Task: estimate the DFT-r2SCAN result for LaLuZr₂O₇ (space group Imma, No. 74).
Answer: E_form -3.75 eV/atom

Q: What does MS2 give for a sheet of NbWS2Te2 (-0.5% biaxial strain in its plane) (remark: doubtful)?
A: The work function is 4.94 eV.

Q: What does DFT-PBEsol give for NiCuAl (space group I4mm, No. 107) (+1% (100) biaxial strain)?
A: The unit-cell edge length c is 8.357 angstrom, the ρ is 7.066 g/cm^3, the average nearest-neighbour interatomic distance is 2.452 angstrom, the shortest Cu–neighbor distance in the first coordination shell is 2.495 angstrom and the maximum first-shell bond length around copper is 2.938 angstrom.

Q: What does DFT-PBE give for TlMnF3 (space group Pm-3m) (+2.25% uniaxial strain along [001], other dimensions held)?
A: The total magnetic moment per atom is 0.00 Bohr magnetons per atom.

Task: estimate the PET-OMat-S (machine-learned potential) result for MgCdNi₄O₈ (space group I4̄m2, No. 119).
Answer: min. optical phonon freq. at Γ (imag. as negative) 121.7 cm-1

Q: What does MACE-MPA-0 (machine-learned potential) give for HfZrO₄ (space group Pc, No. 7) (+2.4% uniaxial deformation along [010], cell otherwise fixed)?
A: The total energy per atom referenced to zero strain is 6.132 meV per atom and the uniaxial stress (tension positive) is 6.439 GPa.

Q: What does HSEsol give for rutile SnO₂?
A: The theoretical band-gap energy is 2.91 eV.
Experimentally, it has a band gap of 3.6 eV (bulk).

Task: estimate the DFT-PBEsol result for Zn₃MnO₄ (space group Pm3̄m, No. 221).
Answer: E_form -1.34 eV/atom

Task: estimate the SevenNet-0+D3(BJ) (machine-learned potential) result for W₄S₅Te₃ (space group Pm, No. 6).
Answer: min. optical phonon freq. at Γ (imag. as negative) 12.59 cm-1

Q: What does rigid-ion Morse (force field) give for NiO (space group P4₂/mmc, No. 131) (remark: without LO-TO splitting)?
A: The highest optical phonon frequency at Γ is 782 cm-1.
Experiment gives NiO (R-3m) a highest zone-centre phonon of 398.6 cm⁻¹ (295 K, infrared reflectivity).

Task: estimate the HSE06@PBE result for In₅Ga₃Se₅S₃ (space group Pm, No. 6) (+3% biaxial strain parallel to (001), zero out-of-plane strain).
Answer: theoretical band-gap energy 0.90 eV

Q: What does rigid-ion Morse (force field) give for Zn₄SnSiO₈ (space group I4̄, No. 82)?
A: The elastic constant C44 is 48.91 GPa, the Voigt-Reuss-Hill Poisson ratio ν_VRH is 0.375, the polycrystalline longitudinal sound velocity is 5.666 km s⁻¹, the speed of sound (shear waves, polycrystal) is 2.536 km s⁻¹ and the ΘD (elastic) is 368.2 K.